DFT results

* Ca$_{3}$BSbO$_{3}$ (P6$_{3}$/mmc): DFT (PBEsol) (remark: doubtful: two programs disagree under PBEsol) frequency of the lowest Γ-point optical mode (negative values denote imaginary frequencies) 60.99 cm⁻¹
* InPdRuMg (F-43m): AM05 frequency of the lowest Γ-point optical mode (negative values denote imaginary frequencies) 157.8 cm⁻¹
* Cl (Cmce), at 8 GPa: rVV10 frequency of the lowest Γ-point optical mode (negative values denote imaginary frequencies) 78.77 cm⁻¹
* VAgO$_{3}$ (Cm): DFT (PBEsol) frequency of the lowest Γ-point optical mode (negative values denote imaginary frequencies) 32.63 cm⁻¹, average high-frequency dielectric constant 4.434, directionally averaged long-wavelength refractive index 2.106
* D022 TaAl3 (I4/mmm), +2% biaxial strain in the (001) plane: optB86b-vdW frequency of the lowest Γ-point optical mode (negative values denote imaginary frequencies) 154.4 cm⁻¹
* Zn$_{4}$SSe$_{3}$ (I-42m), under uniaxial strain of +1% in the [001] direction: DFT (PBEsol) frequency of the lowest Γ-point optical mode (negative values denote imaginary frequencies) 71.75 cm⁻¹, average high-frequency dielectric constant 7.087, directionally averaged long-wavelength refractive index 2.662, birefringence n$_{∥}$ − n$_{⊥}$ relative to the optic axis 0.011
* ZrHf$_{3}$O$_{8}$ (P2/m): DFT (r2SCAN) frequency of the lowest Γ-point optical mode (negative values denote imaginary frequencies) 79.99 cm⁻¹, orientation-averaged phonon thermal conductivity at 300 K 17.37 W/(m K), direction-averaged lattice contribution to the thermal conductivity at 300 K with every element isotopically pure 17.50 W/(m K)
* BaSr$_{4}$S$_{5}$ (I4/mmm): DFT (PBEsol) frequency of the lowest Γ-point optical mode (negative values denote imaginary frequencies) 46.42 cm⁻¹, average high-frequency dielectric constant 4.884, orientation-averaged phonon thermal conductivity at 300 K 5.853 W/(m K), κ$_{L}$ (⊥ c, 300 K) 6.646 W/(m K), direction-averaged lattice contribution to the thermal conductivity at 300 K with every element isotopically pure 5.885 W/(m K), directionally averaged long-wavelength refractive index 2.210
* AgLaBaS$_{3}$ (Cmcm): MACE-MPA-0 (machine-learned potential) frequency of the lowest Γ-point optical mode (negative values denote imaginary frequencies) 42.60 cm⁻¹
* 3R-WS$_{2}$ (R3m): rev-vdW-DF2 frequency of the lowest Γ-point optical mode (negative values denote imaginary frequencies) 290.9 cm⁻¹, orientation-averaged phonon thermal conductivity at 300 K 119.9 W/(m K), κ$_{L}$ (⊥ c, 300 K) 178.3 W/(m K), direction-averaged lattice contribution to the thermal conductivity at 300 K with every element isotopically pure 164.7 W/(m K); vs observed: WS2 (P63/mmc): thermal conductivity 53 W/(m K) (bilayer), thermal conductivity 124 W/(m K) (in the basal plane, 295 K)
* CaO₆PbSrZr (R3), +0.8% uniaxial strain along [1-100]: DFT (r2SCAN) frequency of the lowest Γ-point optical mode (negative values denote imaginary frequencies) 102.7 cm⁻¹, average high-frequency dielectric constant 4.557, directionally averaged long-wavelength refractive index 2.135
* VSiW (I4mm): DFT (r2SCAN) (remark: doubtful: differences from other cells or methods may come from unequal k-meshes, smearings or other settings) frequency of the lowest Γ-point optical mode (negative values denote imaginary frequencies) 169.6 cm⁻¹
* SiO$_{2}$ (P6$_{3}$22), under uniaxial strain of +2.4% in the [0001] direction: hybrid DFT (HSE06) frequency of the lowest Γ-point optical mode (negative values denote imaginary frequencies) 41.68 cm⁻¹
* Al$_{4}$GaN$_{5}$ (I4/m), pressure: 4 GPa: DFT (r2SCAN) frequency of the lowest Γ-point optical mode (negative values denote imaginary frequencies) 257.5 cm⁻¹, orientation-averaged phonon thermal conductivity at 300 K 34.88 W/(m K), κ$_{L}$ (⊥ c, 300 K) 35.27 W/(m K), phonon thermal conductivity along the c-axis at 300 K 34.11 W/(m K), direction-averaged lattice contribution to the thermal conductivity at 300 K with every element isotopically pure 35.17 W/(m K)
* corundum V$_{2}$O$_{3}$ (R-3c), +1% isotropic strain within the (11-20) plane: DFT (PBEsol) frequency of the lowest Γ-point optical mode (negative values denote imaginary frequencies) 222.6 cm⁻¹
* WSSe (R3m), biaxially strained by +1.5% in the (0001) plane, cell otherwise fixed: GFN1-xTB (tight binding) (remark: doubtful: it relaxed to a cell whose proportions differ from the given one's by over 8%) frequency of the lowest Γ-point optical mode (negative values denote imaginary frequencies) 210.5 cm⁻¹
* AgMg$_{2}$Sb (Fm-3m): DFT (PBEsol) frequency of the lowest Γ-point optical mode (negative values denote imaginary frequencies) 65.55 cm⁻¹
* B2 CoFe (Pm-3m), +1.2% biaxial strain in the (110) plane: MACE-MPA-0 (machine-learned potential) frequency of the lowest Γ-point optical mode (negative values denote imaginary frequencies) 210.8 cm⁻¹
* ZrGe$_{2}$C$_{3}$ (Imm2): DFT (r2SCAN) frequency of the lowest Γ-point optical mode (negative values denote imaginary frequencies) 134.5 cm⁻¹, orientation-averaged phonon thermal conductivity at 300 K 51.28 W/(m K), direction-averaged lattice contribution to the thermal conductivity at 300 K with every element isotopically pure 71.06 W/(m K)
* CdHgSTe (P3m1): DFT (r2SCAN) frequency of the lowest Γ-point optical mode (negative values denote imaginary frequencies) 24.38 cm⁻¹
* La$_{2}$PTe (R-3m), in the unit cell of La$_{2}$AsTe: DFT (r2SCAN) frequency of the lowest Γ-point optical mode (negative values denote imaginary frequencies) 92.89 cm⁻¹, basal-plane resistivity due to electron-phonon scattering at 300 K 31.59 μΩ cm, c-axis resistivity due to electron-phonon scattering at 300 K 53.45 μΩ cm, λ 0.303, electron mean free path at 300 K 6.849 nm
* AuRbF$_{6}$ (R-3m): PET-MAD-S 1.6 (machine-learned potential) frequency of the lowest Γ-point optical mode (negative values denote imaginary frequencies) -74.35 cm⁻¹
* PdTe$_{5}$ (P2/m), [100]–[010] shear strain: +5.4%: DFT (PBEsol) frequency of the lowest Γ-point optical mode (negative values denote imaginary frequencies) 58.92 cm⁻¹
* NiIr$_{2}$W (P4/mmm): hybrid DFT (HSE06) frequency of the lowest Γ-point optical mode (negative values denote imaginary frequencies) -69.20 cm⁻¹